First-principles data

We ran DFT-PBEsol on Sr2TiSnO6 (P4/mmm) (on the lattice of Sr2PbSnO6) and found that its mean NN distance is 2.203 Å and its average distance from the Ti site to its 6 nearest neighbors is 2.043 Å. When BiFe2AlO6 (R3) (-2.4% biaxial strain in the (0001) plane, other dimensions held) is calculated with DFT-PBE, the net magnetization is 0.00 μB per atom. When Ba3MgVO6 (C2/c) is calculated with PBE+U, the formation energy is -2.93 eV atom⁻¹. When a freestanding sheet of indium monoselenide (+1% uniaxial strain along a shortest lattice vector) is calculated with DFT-PBEsol, the electron affinity (EA) is 3.77 eV. When AgGaSeTe (P-6m2) is calculated with PBE+D3(BJ), the formation energy is -0.04 eV atom⁻¹. When WTaS4 (P-6m2) (on the lattice of WReS4) is calculated with rev-vdW-DF2, the mean NN distance is 2.430 Å and the average distance from the Ta site to its 6 nearest neighbors is 2.445 Å. When lithium manganese(III) oxide (R3m) is calculated with DFT-PBE (remark: not the ground state), the atomic volume is 9.6 Å3/atom. Experiment gives LiMnO2 (Pmmn) a volume of 9.17 Å³/atom (diffraction). We ran DFT-PBEsol on LaBiAl2O6 (I-42m) (remark: doubtful) and found that its orientationally averaged effective hole mass (harmonic average) is 1.217 m0. We ran GFN1-xTB (tight binding) on CoNi3Si8 (Cmmm) and found that its atomic volume is 14.5 Å3/atom. We ran DFT-PBEsol on NbW3Si8 (Cmmm) (+2% uniaxial strain along [010], other dimensions held) and found that its mean NN distance is 2.628 Å, its shortest Si–X distance (X in the first shell) is 2.614 Å and its distance from Si to its farthest first-shell neighbor is 2.694 Å. When open-framework silicon (Si24) is calculated with DFT-PBE (remark: doubtful), the Debye characteristic temperature from elastic data is 568.4 K. Experimentally, Si (Fd-3m) has a Debye temperature of 645 K (compiled low-temperature limit). We ran TPSS on Ni2GaSb (Pmn21) (remark: doubtful: it includes the strain energy of another functional's geometry) and found that its formation energy is -0.26 eV atom⁻¹. We ran DFT-PBE on MoSiC2 (P3m1) (+2.4% biaxial strain in the (0001) plane) and found that its strain component in the direction normal to (0001) is -1.274 %. When NaLiNb2O6 (R3) (at 2 GPa) is calculated with HSE06@PBE, the computed band gap is 5.10 eV. We ran PET-OMat-S (machine-learned potential) on In2Ga2SbAs2P (Pmm2) and found that its formation energy is -0.21 eV atom⁻¹. When a freestanding sheet of InSbS3 (on the lattice of InSbSe3) is calculated with DFT-PBE (remark: doubtful), the ionization potential (IP) is 5.97 eV.